| crystal | symmetry | case | functional | remark | result | measured |
|---|---|---|---|---|---|---|
| Al3 Co3 Ti2 | R3m | - | PET-OMat-S (machine-learned potential) | without LO-TO splitting | highest Γ-point phonon frequency 333 cm^-1 | - |
| Cr4 Nb1 Ta1 | F4̄3m | Ti_Ta, 1 in 4 | PBEsol | - | N(E) within ~0.4 eV of EF 0.906 states/eV per atom | - |
| C2 N1 Ta6 | P312 | neutral V_C (site 2 of 2), 27-atom cell, from the pure elements | PET-MAD-S 1.6 (machine-learned potential) | - | formation energy E_f 2.52 eV | - |
| Ge | P43212 | (001) surface, 8.8 Å film, hydrogen-capped | PBE | doubtful: it includes the strain energy of another functional's geometry | surface energy γ relative to the bulk crystal and gas-phase H₂ 0.519 J/m2 | - |
| Cd3 Mg1 O4 | P4̄3m | neutral Hᵢ, 32-atom cell, from the pure elements | SevenNet-0+D3(BJ) (machine-learned potential) | - | formation energy E_f -0.26 eV | - |
| Ge2 Pd6 Si1 | P6̄2m | - | MACE-MPA-0 (machine-learned potential) | - | frequency of the lowest Γ-point optical mode (negative values denote imaginary frequencies) 61.04 cm^-1 | - |
| (010)-oriented In1 N3 Sc1 Y1 surface | Imm2 | 9.5 Å film | PBEsol | - | ionization potential 3.77 eV | - |
| (112̄0)-oriented Ca1 Ge2 Mg1 Si2 surface | R3m | 7.7 Å film | PBEsol | - | ionization potential 3.99 eV | - |
| rhombohedral graphite (C) | - | two-dimensional (2D) nanosheet, 3 layers | r2SCAN | doubtful | work function Φ 4.35 eV | C (graphene): work function 4.5 eV (monolayer, pristine, undoped) |
| (110)-oriented Fe1 Ru2 Sn1 surface | Fm3̄m | 6.5 Å film | PBEsol | - | work function Φ 4.66 eV | - |
| S1 Se1 W1 | R3m | two-dimensional (2D) nanosheet, 4 layers | PBE+D3(BJ) | - | mean NN distance 2.454 angstrom; thickness between the outermost atoms 21.95 angstrom; average interlayer spacing 6.228 angstrom | - |
| 1T-SnSe₂ | - | two-dimensional (2D) nanosheet, 3 layers | HSE06 | - | calculated band gap 1.27 eV | bulk SnSe2 (P-3m1): band gap 1.2 eV (300 K, optical absorption) |
| S3 Se1 Sn2 | Pm | two-dimensional (2D) nanosheet, 1 layer | PBE+D3(BJ) | doubtful | electron affinity (EA) 5.33 eV | - |
| Cl1 F1 Rb2 | P4/mmm | - | LAK | - | effective mass of electrons 0.47 mₑ | - |
| CdHgBe2S4 | P3m1 | (11-20) surface, 3.7 Å film | PBEsol | - | ionization potential 6.10 eV | - |
| Hf4TiCN4 | Cm | - | PBE | - | unit-cell edge length a 5.528 angstrom; cell length b 3.192 angstrom; lattice constant c 13.10 angstrom | - |
| Al1 Ti1 | P6̄m2 | - | PBEsol | - | N(E) within ~0.2 eV of EF 1.214 states/eV per atom; average Fermi velocity 3.001 10⁵ m/s | - |
| (010)-oriented Pt3 Se4 Te2 surface | C2/m | 3.9 Å film | PBEsol | - | ionization potential 5.10 eV | - |
| (112̄0)-oriented Cd1 Pb1 S1 Te1 surface | R3m | 8.4 Å film | PBEsol | - | calculated band gap 1.12 eV | - |
| (001)-oriented Al2 Ga2 O8 Si1 surface | C2/m | 14.9 Å film | PBEsol | - | electron affinity (EA) 4.89 eV | - |
| Cu2SnMoS6 | R3 | neutral Mo-on-Cu antisite (6-fold site), 30-atom cell, from the pure elements | PBE | - | formation energy E_f -0.83 eV | - |
| Co7 Ge6 Hf4 | Im3̄m | Al_Co (6-fold site), 1 in 14 | PBEsol | - | unit-cell edge length a 7.793 angstrom; average of the 6 shortest interatomic distances from the doping site 2.566 angstrom; per-atom volume change ΔV/V0 2.154 % | - |
| NbSSe | R3m | sheet, 4 layers | optB86b-vdW | doubtful | work function Φ 6.02 eV | - |
| B2 Nb1 O8 Ta1 | I4̄m2 | W_Ta, 1 in 4 | PBE | - | unit-cell edge length a 6.295 angstrom; lattice constant c 5.500 angstrom; average of the 8 shortest interatomic distances from the doping site 2.072 angstrom; per-atom volume change ΔV/V0 0.106 % | - |